Computed values

Within DFT (r2SCAN), Ti2InC (space group P63/mmc) (-0.75% uniaxial strain along [0001]) (remark: without LO-TO splitting) is found to have a highest-frequency Γ mode without LO–TO splitting of 632 cm^-1. Within HISS, FeSi (space group Pm-3m) (+3% biaxial strain in the (001) plane, other dimensions held) (remark: without LO-TO splitting) is found to have a highest-frequency Γ mode without LO–TO splitting of 290 cm^-1. Experiment gives unstrained FeSi (cubic B20, P213) a highest zone-centre phonon of 454 cm⁻¹ (single crystal, 4 K, far-infrared reflectivity). Within hybrid DFT (HSE06), SnZnRh (space group F-43m) (remark: without LO-TO splitting) is found to have a highest-frequency Γ mode without LO–TO splitting of 189 cm^-1. K4Na2PBi (space group P-6m2) was studied in PET-OMat-S (machine-learned potential) (remark: without LO-TO splitting), where its highest-frequency Γ mode without LO–TO splitting equals 164 cm^-1. Within DFT (PBEsol), orthorhombic SnS (space group Pnma) (ε_[010] = -0.75%, uniaxial) (remark: without LO-TO splitting) is found to have a highest-frequency Γ mode without LO–TO splitting of 275 cm^-1. Within GFN1-xTB (tight binding), In5PAs4 (space group I-4m2) (+2.4% biaxial (001) strain at constant perpendicular cell length) (remark: without LO-TO splitting) is found to have a highest-frequency Γ mode without LO–TO splitting of 310 cm^-1. Within PET-OMat-S (machine-learned potential), Mg5S2SeTe2 (space group R3m) (remark: without LO-TO splitting) is found to have a highest-frequency Γ mode without LO–TO splitting of 364 cm^-1. Within DFT (r2SCAN), InSrO6I (space group P312) (remark: without LO-TO splitting) is found to have a highest-frequency Γ mode without LO–TO splitting of 699 cm^-1. AlB2-type YSi2 (ε_[1-100] = +1.2%, uniaxial) was studied in HISS (remark: without LO-TO splitting), where its highest-frequency Γ mode without LO–TO splitting equals 458 cm^-1. Within PET-OMAD-S (machine-learned potential), Al2ZnTa (space group P4/mmm) (remark: without LO-TO splitting) is found to have a highest-frequency Γ mode without LO–TO splitting of 333 cm^-1. CdHgZn2S4 (space group R3m) (-3% uniaxial strain along [11-20]) was studied in Stillinger-Weber (force field) (remark: without LO-TO splitting), where its highest-frequency Γ mode without LO–TO splitting equals 457 cm^-1. D022 TaNi3 (space group I4/mmm) (-3.6% biaxial strain in the (001) plane) was studied in HISS (remark: without LO-TO splitting), where its highest-frequency Γ mode without LO–TO splitting equals 309 cm^-1. HHgCl3 (space group P-1) was studied in r2SCAN+D4 (remark: without LO-TO splitting), where its highest-frequency Γ mode without LO–TO splitting equals 2710 cm^-1. Within DFT (PBEsol), W2ZrSi2 (space group P4/mbm) (remark: without LO-TO splitting) is found to have a highest-frequency Γ mode without LO–TO splitting of 426 cm^-1. Hg2Ge2P3Sb (space group C2) was studied in PET-MAD-S 1.6 (machine-learned potential) (remark: without LO-TO splitting), where its highest-frequency Γ mode without LO–TO splitting equals 352 cm^-1. Within SOGGA, NiMgO2 (space group P4/mmm) (remark: doubtful; without LO-TO splitting) is found to have a highest-frequency Γ mode without LO–TO splitting of 544 cm^-1. Within hybrid DFT (HSE06), Cd3S2Se (space group Immm) (external pressure of 1 GPa) (remark: without LO-TO splitting) is found to have a highest-frequency Γ mode without LO–TO splitting of 244 cm^-1. Within hybrid DFT (HSE06), PbS2 (space group Fd-3m) (remark: without LO-TO splitting) is found to have a highest-frequency Γ mode without LO–TO splitting of 290 cm^-1. Within DFT (r2SCAN), MgGeP2O8 (space group C2/m) (remark: without LO-TO splitting) is found to have a highest-frequency Γ mode without LO–TO splitting of 1251 cm^-1. Within MACE-MPA-0 (machine-learned potential), AlNiSc2 (space group P4/mmm) (remark: without LO-TO splitting) is found to have a highest-frequency Γ mode without LO–TO splitting of 252 cm^-1. Within DFT (PBEsol), MgZn5SSe5 (space group Pm) (remark: without LO-TO splitting) is found to have a highest-frequency Γ mode without LO–TO splitting of 341 cm^-1. Ir2Ga3 (space group P-3m1) was studied in DFT (r2SCAN) (remark: without LO-TO splitting), where its highest-frequency Γ mode without LO–TO splitting equals 242 cm^-1. Within DFT (PBEsol), SnCu10Ge (space group C2/m) (external pressure of 1.5 GPa) (remark: without LO-TO splitting) is found to have a highest-frequency Γ mode without LO–TO splitting of 250 cm^-1. Within DFT (r2SCAN), Cd3MgS2Se2 (space group R3m) (external pressure of 1.5 GPa) (remark: without LO-TO splitting) is found to have a highest-frequency Γ mode without LO–TO splitting of 329 cm^-1. Within DFT (PBEsol), Cd2Ge2AsP3 (space group C2) (-1% uniaxial strain along [100]) (remark: without LO-TO splitting) is found to have a highest-frequency Γ mode without LO–TO splitting of 374 cm^-1. GaAlAu4Mg2Ca2 (space group C222) (ε_biax = -4.5% in the (010) plane) was studied in DFT (PBEsol) (remark: without LO-TO splitting), where its highest-frequency Γ mode without LO–TO splitting equals 363 cm^-1. Within PET-OMat-S (machine-learned potential), Ge3SeTe2 (space group P3m1) (+2.4% biaxial (0001) strain at constant perpendicular cell length) (remark: without LO-TO splitting) is found to have a highest-frequency Γ mode without LO–TO splitting of 173 cm^-1. Within DFT (r2SCAN), Pd2ScMg2 (space group C2/m) (uniaxial [001] strain of +1.6%, laterally clamped) (remark: without LO-TO splitting) is found to have a highest-frequency Γ mode without LO–TO splitting of 274 cm^-1. ZnCo2V (space group P4/mmm) was studied in DFT (r2SCAN) (remark: without LO-TO splitting), where its highest-frequency Γ mode without LO–TO splitting equals 295 cm^-1. Within PET-OMAD-S+D3(BJ) (machine-learned potential), Al4GaP5 (space group I-4m2) (remark: without LO-TO splitting) is found to have a highest-frequency Γ mode without LO–TO splitting of 485 cm^-1. FrBrCl (space group C2/m) was studied in PET-MAD-S 1.6+D3(BJ) (machine-learned potential) (remark: without LO-TO splitting), where its highest-frequency Γ mode without LO–TO splitting equals 255 cm^-1. CS2 (space group C2/c) was studied in r2SCAN+D3(BJ) (remark: without LO-TO splitting), where its highest-frequency Γ mode without LO–TO splitting equals 1538 cm^-1. In the lab, CS2 (Cmce) shows a highest zone-centre phonon of 1530 cm⁻¹ (ATR infrared).